IrNiSi<sub>2</sub> (iridium nickel silicide) (#31), sheared by +0.75% between the [100] and [001] axes by r2SCAN → density of states within about 0.2 eV of the Fermi level 0.156 states/eV per atom, energy relative to the unstrained cell 0.288 meV/atom, shear stress 0.926 GPa
In<sub>3</sub>NAs<sub>2</sub> (#156) by PBEsol → formation energy 0.1 eV per atom
rocksalt GeSe, P = 1 GPa by AM05 → volume 22 Å³ per atom [experiment: GeSe (Pnma) at ambient pressure: volume = 22.91 Å³/atom (diffraction)]
K<sub>6</sub>CSe (#187) by MACE-MPA-0 (machine-learned potential) (remark: doubtful: it relaxed to a cell whose proportions differ from the given one's by over 8%) → volume 37 Å³ per atom
SnGeSiN4 (Pm), +3% biaxial strain in the (100) plane by PBE → longest distance from Sn to its first shell of neighbours 2.129 Å, strain normal to the (100) plane -2.729 %
Sc<sub>2</sub>In<sub>3</sub>AlN<sub>6</sub> (scandium indium aluminum nitride) (#6), under uniaxial strain of +1% in the [100] direction by SevenNet-l3i5 (machine-learned potential) → energy relative to the unstrained cell 0.816 meV/atom, uniaxial stress, positive in tension 2.158 GPa
TiCo<sub>2</sub>Ta intermetallic (#123) by PBEsol (remark: not the ground state) → volume 13 Å³ per atom
VPtTe<sub>4</sub> (vanadium platinum telluride) (#10) by PBE → density of states within about 0.2 eV of the Fermi level 0.553 states/eV per atom, spin polarisation near the Fermi level 44.33 %, largest spin moment on one atom 2.059 μB
IrCuAl3 (P3m1) by PBE → density of states within about 0.2 eV of the Fermi level 0.203 states/eV per atom
B2 ScCd (Pm-3m) by PBE → volume 22 Å³ per atom
ordered Ge<sub>0.5</sub>Sn<sub>0.5</sub>Se<sub>2</sub>, 2D slab, biaxial strain ε<sub>∥</sub> = +3.2% by PBE0@PBE → electron affinity 5.3 eV
half-Heusler MgNiBi, P = 2 GPa by r2SCAN → lowest optical phonon at the zone centre (negative if imaginary) 162.7 cm⁻¹
Cu<sub>2</sub>P<sub>2</sub>O<sub>7</sub> (#5), in the Cu<sub>2</sub>V<sub>2</sub>O<sub>7</sub> lattice by vdW-DF (remark: doubtful: it relaxed to a cell whose proportions differ from the given one's by over 8%) → largest spin moment on one atom 0.536 μB
MnNiAl intermetallic (#194), under uniaxial strain of +1% in the [1-100] direction by revPBE → net magnetic moment 1.1 μB per atom
ThAu2Al2 (P4/nmm), -0.75% biaxial strain in the (110) plane by r2SCAN → lowest optical phonon at the zone centre (negative if imaginary) 56.59 cm⁻¹
3R-WS2 (R3m), +1.6% uniaxial strain along [11-20] by HSE06@PBE → calculated band gap 1.3 eV [experiment: unstrained WS2 (3R, R3m): optical gap = 2.07 eV]